DFT-LDA gives ordered Cd0.25Hg0.25Zn0.5Te (Cm) (uniaxially strained by +1% along [100]) a calculated bandgap of 0.47 eV. HSE06 hybrid DFT predicts that B1 I1 N2 Sr2 (R-3m) has a calculated bandgap of 3.44 eV. optB86b-vdW predicts that the Ti-W-In compound Ti2WIn (P4/mmm) (uniaxially strained by +1% along [110]) has a calculated bandgap of 0.00 eV. AM05 gives Al5 Bi1 P3 Sb1 (R3m) (shear strain of +5.4% between the [1-100] and [0001] directions) a calculated bandgap of 0.00 eV. HSE06 hybrid DFT predicts that Ca5NbO6 (calcium niobium oxide) (C2/m) (uniaxially strained by +2.4% along [100]) has a calculated bandgap of 0.00 eV. As measured, unstrained ZnTiO3 (R-3) has a band gap of 3.1 eV. HSE06 hybrid DFT gives hexagonal ZnTiO3 (+1.2% equibiaxial strain in (0001)) a calculated bandgap of 4.74 eV. B1WC gives Ag1 C2 N3 (Pnma) (uniaxially strained by -3% along [001]) a calculated bandgap of 4.94 eV. TPSSh gives Be3 Mg1 Se3 Te1 (Pmm2) a calculated bandgap of 2.79 eV. HSE06 hybrid DFT predicts that Bi2OSe2 (Cmc21) (on the lattice of Bi2OS2) has a calculated bandgap of 1.55 eV. HSE06 hybrid DFT gives Al3 Cu1 Ga1 In1 O8 (R3m) a calculated bandgap of 1.44 eV. rSCAN predicts that LaAuSb (lanthanum gold antimonide) (P63mc) has a calculated bandgap of 0.00 eV. HISS gives Cl1 N3 (Cmc21) (at p = 8 GPa) a calculated bandgap of 3.99 eV. HISS+SOC predicts that Ac4 As1 Br2 H4 P1 (C2/m) has a calculated bandgap of 2.42 eV. r2SCAN+D3(BJ)-ATM gives HfTiAu2 (P4mm) (-2.25% biaxial strain in the (001) plane, other dimensions held) a calculated bandgap of 0.00 eV. Experimentally, unstrained ZnGeP2 (chalcopyrite, I-42d) has a band gap of 2.2 eV (298 K). DD-RSH-CAM predicts that chalcopyrite ZnGeP2 (I-42d) (-0.5% equibiaxial strain in (001)) has a calculated bandgap of 1.88 eV. HSE06 hybrid DFT predicts that ordered RhBiSe0.75S0.25 (R3) (uniaxially strained by +1.6% along [11-20]) has a calculated bandgap of 0.75 eV. DFT-LDA gives the Ti-Pd-Ag compound TiPdAg2 (Pmmn) a calculated bandgap of 0.00 eV. B3LYP gives Pb5SnTe6 (lead tin telluride) (C2/m) a calculated bandgap of 1.42 eV. r2SCAN0 gives SrHfV2O8 (strontium hafnium vanadium oxide) (C2/m) (uniaxially strained by -0.75% along [001]) a calculated bandgap of 5.63 eV. HSE12s gives the Nb-Al compound NbAl (Pnma) a calculated bandgap of 0.00 eV. evGW0@r2SCAN gives O5 P1 V1 (P4/nmm) a calculated bandgap of 4.17 eV. r2SCAN meta-GGA gives rock-salt ZrC (Fm-3m) (uniaxially strained by -2% along [111]) a calculated bandgap of 0.00 eV. r2SCAN0+SOC predicts that CsLiCdO2 (cesium lithium cadmium oxide) (P3m1) has a calculated bandgap of 3.76 eV. In the lab, unstrained TiS3 (P21/m) shows an optical gap of 1.0 eV (rounded literature value). HSEsol predicts that TiS3 (titanium sulfide) (Cmcm) (+1.5% biaxial (010) strain at constant perpendicular cell length) has a calculated bandgap of 1.00 eV.